We ran M08-SO on GaInCu$_2$SeTe$_3$ in #1 (under 6 GPa pressure) and found that its calculated band gap is 3.08 eV. We ran r²SCAN on Zr$_3$MgSr$_2$N$_6$ in #12 and found that its hole mass (harmonic mean over directions) is 0.441 m_e. We ran GGA-PBEsol on BiBa$_2$Br in #12 (remark: doubtful) and found that its mean electronic relative permittivity is 8.186 and its long-wavelength refractive index (mean over directions) is 2.861. We ran r²SCAN on CoV$_3$Ta$_2$ in #166 and found that its volume is 14.3 Å³ per atom. We ran HSE on Zn$_2$CuMgSe$_4$ in #121 and found that its lowest optical phonon at the zone centre (negative if imaginary) is 69.33 cm⁻¹. We ran HSE on Al$_2$GaPAs$_2$ in #44 and found that its calculated band gap is 2.13 eV. When Zr$_4$CN in #65 ((010) biaxial strain, ε$_∥$ = +2%, ε$_⊥$ = 0) is calculated with PET-OMAD-S (machine-learned potential), the energy relative to the unstrained cell is 15.48 meV/atom and the mean in-plane stress, positive in tension is 7.447 GPa. We ran MVS on TaAgSe$_3$ in #63 and found that its density of states within about 0.2 eV of the Fermi level is 0.022 states/eV per atom. When PtSBr2 in P21/m (+1% biaxial strain in the (100) plane) is calculated with DFT-LDA, the volume is 22.6 Å³ per atom. Measurements on GaSe (ε, P-6m2) find a smallest direct gap of 2.03 eV (single crystal, optical absorption). We ran v2-sregTM on γ′-GaSe and found that its calculated smallest direct gap is 1.221 eV. We ran r²SCAN on AgCs$_2$Cl$_7$ in #139 (uniaxial strain ε = +2.4% along [001]) (remark: doubtful) and found that its mean electronic relative permittivity is 4.549 and its long-wavelength refractive index (mean over directions) is 2.133. In experiments on NiSi (Pnma), the highest zone-centre phonon is 398 cm⁻¹ (film, Raman scattering at room temperature). When NiSi in Pmmn (+2.25% shear strain between [001] and [010]) is calculated with PET-OMat-S (machine-learned potential) (remark: without LO-TO splitting), the highest zone-center phonon frequency is 411 cm⁻¹. When Ru$_2$Ge in #225 is calculated with BEEF-vdW, the lowest optical phonon at the zone centre (negative if imaginary) is 154.3 cm⁻¹. When SnSi$_5$ in #119 is calculated with GFN1-xTB (tight binding), the volume is 23.4 Å³ per atom. When Au$_2$La$_4$O in #139 is calculated with HSE12s, the volume is 27.2 Å³ per atom. When Ru$_6$TiW in #187 is calculated with HSEsol, the volume is 13.5 Å³ per atom.